[r2SCAN] triclinic ordered BeAs₀.₅P₃.₅ [No. 1]: E_f = -0.14 eV per atom
[r²SCAN+D3(BJ)] rhombohedral Ca₂AsPS₆ [No. 146], -1% (0001) biaxial strain (remark: without LO-TO splitting): highest optical phonon frequency at Γ = 577 cm^-1
[optB88-vdW] tetragonal gallium phosphide [No. 136]: mean atomic volume = 21.9 A^3/atom; vs lab value: GaP (F-43m): volume 20.24 Å³/atom (diffraction)
[PBEsol] CuAu-ordered copper indium diselenide, -3% (001) biaxial strain: mean atomic volume = 23.6 A^3/atom; vs lab value: unstrained CuInSe2 (I-42d): volume 24.29 Å³/atom (diffraction)